First-principles data

Formula; Symmetry; Case; experiment; Method; Remark; Result
SnCl4; C2/c; at 3 GPa; -; rVV10; -; volume per atom 25 Å3/atom
RbIn2IBr2; I4/mmm; -; -; r2SCAN meta-GGA; -; "average high-frequency dielectric constant 4.250; n_avg (long-wavelength limit, mean over directions) 2.062"
Ti5Al2; C2/m; -; -; PET-OMAD-S (machine-learned potential); -; "Voigt–Reuss–Hill shear modulus 54.94 GPa; Young's modulus (Voigt–Reuss–Hill average) 140.6 GPa; Hill-averaged Poisson ratio 0.280; polycrystalline longitudinal sound velocity 6.468 km/s; isotropic aggregate V_S 3.579 km/s; Debye characteristic temperature from elastic data 468.9 K"
Y3BiO7; Cmcm; -; -; r2SCAN meta-GGA; -; formation energy from the elements -3.0 eV atom⁻¹
AgHg2InS4; I-42m; -; -; r2SCAN meta-GGA; doubtful; κ_lat ⊥ c at 300 K 0.584 W/m-K
ordered BaRh2GaAs0.5P0.5; Amm2; -; -; HISS+SOC; -; calculated band gap 0.0 eV
MgBi2Te4; R-3m; +2.4% shear strain between [0001] and [1-100]; -; r²SCAN+D3(BJ); without LO-TO splitting; highest Γ-point phonon frequency 219 1/cm
MgNi2Ga; P4/mmm; -; -; r2SCAN meta-GGA; -; "phonon resistivity ρ_ph perpendicular to c at T = 300 K 7.970 μΩ·cm; phonon-limited resistivity along the c axis at 300 K 10.05 μΩ·cm; electron-phonon coupling parameter 0.339; electronic mean free path at T = 300 K 12.85 nm"
ordered Cd0.5Zn0.5Se0.75Te0.25; Pm; -; -; DFT (PBEsol); -; volume per atom 27 Å3/atom
La2Si2Te; R-3m; on the lattice of La2Ge2Te; -; HSE06 hybrid DFT; -; calculated band gap 0.0 eV
ordered Ga1.5Al0.5NAs; P3m1; -; -; r2SCAN meta-GGA; -; density of states N(E) averaged over approximately E_F ± 0.2 eV 0.101 states/eV per atom
Sc3Au2Zn; P4/mmm; -; -; DFT (PBEsol); -; "density of states N(E) averaged over approximately E_F ± 0.2 eV 0.798 states/eV per atom; Voigt–Reuss–Hill shear modulus 39.92 GPa; Young's modulus (Voigt–Reuss–Hill average) 106.0 GPa; C11 134.5 GPa; C12 88.73 GPa; C13 89.04 GPa"
LaMnSbO6; P312; -1% biaxial strain in the (10-10) plane; -; DFT (PBEsol); -; net spin moment 0.3 μB per atom
Sb2O5; Fdd2; +2% biaxial strain in the (001) plane; unstrained Sb2O5 (C2/c): volume = 11.37 Å³/atom (diffraction); r2SCAN meta-GGA; doubtful: two programs disagree under PBEsol; volume per atom 14 Å3/atom
Cu2ZnSiS4; Pc; +1.5% biaxial strain in the (001) plane; unstrained Cu2ZnSiS4 (Pmn21): volume = 18.26 Å³/atom (296 K, diffraction); PET-MAD-S 1.6+D3(BJ) (machine-learned potential); -; volume per atom 18 Å3/atom
Cd2Zn4S5Se; R3m; -; -; DFT (PBEsol); -; calculated band gap 1.2 eV
CsTe; Pbam; -; -; r2SCAN meta-GGA; -; calculated band gap 1.3 eV
ordered CGe0.6Si0.4; R3m; -; -; DFT-LDA; -; density of states N(E) averaged over approximately E_F ± 0.2 eV 0.169 states/eV per atom
MgNbOsGa; F-43m; -; -; DFT-LDA; -; calculated minimum direct band gap 0.897 eV
Cu3Au-type Pt3Ti; -; -; volume = 14.80 Å³/atom (diffraction); LAK; -; volume per atom 16 Å3/atom
Cs2KMoBrF5; I4mm; -; -; HSE06 hybrid DFT; without LO-TO splitting; highest Γ-point phonon frequency 480 1/cm
Ag10InSn; C2/m; +3% biaxial strain in the (001) plane; -; DFT (PBEsol); doubtful; energy relative to the unstrained structure 4.143 meV atom⁻¹
TiPdPtGa; F-43m; -; -; DFT-LDA; without LO-TO splitting; highest Γ-point phonon frequency 205 1/cm
Ta4Nb3; P6/mmm; -1.2% biaxial strain in the (0001) plane; -; DFT (PBEsol); -; "density of states N(E) averaged over approximately E_F ± 0.2 eV 0.875 states/eV per atom; average in-plane normal stress (+ tensile, − compressive) -4.334 GPa"
fluorite ZrO2; -; -; volume = 10.99 Å³/atom (diffraction); rVV10; -; volume per atom 11 Å3/atom
ordered BeZnSe0.5S1.5; C2; -; -; r2SCAN meta-GGA; -; reciprocal of the direction-averaged inverse hole effective mass 0.437 m₀
ordered Ta0.5Nb0.5Al3; P4/mmm; -; -; HISS; -; lowest ω_opt(Γ) (< 0 if imaginary) -210.2 1/cm
Ca3InO; Pm-3m; -; -; LAK; -; calculated band gap 0.0 eV
Ba2LaAsO6; Fm-3m; -; -; SOGGA; -; "Voigt–Reuss–Hill shear modulus 62.94 GPa; Young's modulus (Voigt–Reuss–Hill average) 164.5 GPa; C11 271.0 GPa; C12 77.35 GPa; C44 46.85 GPa"
CdSn2Se2Te; P3m1; -3% biaxial strain in the (0001) plane; -; DFT (PBEsol); -; "density of states N(E) averaged over approximately E_F ± 0.2 eV 0.098 states/eV per atom; energy relative to the unstrained structure 10.63 meV atom⁻¹; average in-plane normal stress (+ tensile, − compressive) -2.154 GPa"
ZrReS4; Cm; -; -; rVV10; without LO-TO splitting; highest Γ-point phonon frequency 375 1/cm
ScCu2GaO4; P-3m1; -; -; DFT (PBEsol); doubtful; c-axis lattice thermal conductivity at 300 K 19.69 W/m-K